Calculated properties

calcite-type VBO3 (space group R-3c) | r²SCAN+U fit to orders, mean field | mean-field TC from exchange constants fitted to the energies of magnetic configurations: 79 K
Tl3BO3 (space group No. 176) | hybrid DFT (HSE06) | magnetic moment per atom: 0.00 μ_B/atom
AgGaSi2P4 (space group No. 82) | HSEsol | magnetic moment per atom: 0.00 μ_B/atom
CsI (space group Cmcm) | hybrid DFT (HSE06) | average volume per atom: 54.2 Å3/atom; vs experimental value: CsI (Pm-3m): volume 47.62 Å³/atom (diffraction)
Ti4MnAl8 (space group No. 65) | DFT (r2SCAN) | average volume per atom: 15.9 Å3/atom
Cu3MoCl6 (space group No. 157) | r²SCAN+rVV10 | maximum on-site magnetic moment: 1.99 μ_B | μ_0M_s: 0.16 T
Sr4OCl6 (space group No. 186) | r²SCAN+rVV10 | ΔHf: -3.00 eV/atom
RbAlAsH (space group No. 156) | hybrid DFT (HSE06) | computed direct gap Eg^dir: 2.87 eV
BiSn2Se2Br3 (space group Cmc21) | DFT (r2SCAN) | r2SCAN high-frequency relative permittivity: 7.53
AgBiP2S6 (space group No. 2) | r²SCAN+D4 | average volume per atom: 22.1 Å3/atom; vs experimental value: volume 21.67 Å³/atom (293 K, diffraction)
PbCl4 (space group No. 14) | DFT (PBE) | mass density: 3.47 g/cm³ | energy above the convex hull of competing phases: 101 meV atom⁻¹ | E_coh: 2.35 eV/atom
MnVO4 (space group No. 2) | r²SCAN+rVV10 | average volume per atom: 9.8 Å3/atom
CrFeP4 (space group No. 10) | DFT (r2SCAN) | average volume per atom: 13.7 Å3/atom
EuTa2B6 (space group No. 71) | DFT (r2SCAN) | average volume per atom: 11.1 Å3/atom
MgRh6Sb4 (space group P-6m2) | DFT (r2SCAN) | ΔHf: -0.36 eV/atom
Th2OCl (space group P-3m1) | r²SCAN+rVV10 | average volume per atom: 23.0 Å3/atom
LiVN2 (space group No. 129) | hybrid DFT (HSE06) | computed direct gap Eg^dir: 0.80 eV | mass density: 3.29 g/cm³
beta-Zr2N2S | DFT (PBE) | shear modulus G: 71.2 GPa | Young's modulus: 186 GPa
H2SiO2 (space group No. 166) | DFT (r2SCAN) | average volume per atom: 13.2 Å3/atom
CaCdF4 (space group No. 141) | DFT (r2SCAN) | magnetic moment per atom: 0.00 μ_B/atom
CoFe2VO6 (space group No. 146) | DFT (r2SCAN) | mass density: 5.33 g/cm³ | E_coh: 5.42 eV/atom | DOS at EF: 0.391 per eV per atom
CaYMn2O6 (space group No. 11) | r²SCAN+U | average volume per atom: 10.8 Å3/atom
AgAsSe2 (space group C2/c) | DFT (r2SCAN) | ΔHf: -0.12 eV/atom; vs experimental value: AgAsSe2 (phase not stated): formation enthalpy -54.4 kJ/mol (298 K, EMF)
ScCrO3 (space group No. 161) | r²SCAN+U | maximum on-site magnetic moment: 2.38 μ_B | μ_0M_s: 0.00 T | energy advantage of parallel spin alignment over the best alternative arrangement: -3 meV per magnetic atom; vs experimental value: ScCrO3 (Pnma): ordered moment 2.7 μB (for Cr, at 1.5 K, by neutron diffraction, on a powder)
Au3Zn (space group No. 127) | DFT (r2SCAN) | compression modulus: 136 GPa
TaTcO4 (space group No. 2) | DFT (r2SCAN) | ΔHf: -2.32 eV/atom
Er2HgSb2 (space group No. 129) | DFT (r2SCAN) | ΔHf: -0.97 eV/atom
AuTeCl (space group No. 11) | r²SCAN+D4 | magnetic moment per atom: 0.00 μ_B/atom
ZrFe2SiB (space group No. 63) | DFT (r2SCAN) | ΔHf: -0.41 eV/atom
InGaSeS2 (space group Cmc21) | a Pourbaix diagram (r²SCAN+rVV10, with tabulated energies of ions and oxides) | maximum fraction of atoms other than O and H dissolved or released as gas at pH 7 between −0.7 and 0.7 V: 60 % | Pilling–Bedworth ratio for the O-containing solids formed at the material's least stable point from −0.7 to 0.7 V at pH 7: 0.8 | highest energy above the Pourbaix hull at pH 7 for potentials from −0.7 to 0.7 V: 1.91 eV/atom
Nd3Tl (space group Pm-3m) | DFT (PBE) | mass density: 8.45 g/cm³ | energy above the convex hull of competing phases: 5 meV atom⁻¹ | DOS at EF: 1.60 per eV per atom
PtSi2B2P4 (space group No. 1) | DFT (PBE) | computed direct gap Eg^dir: 1.50 eV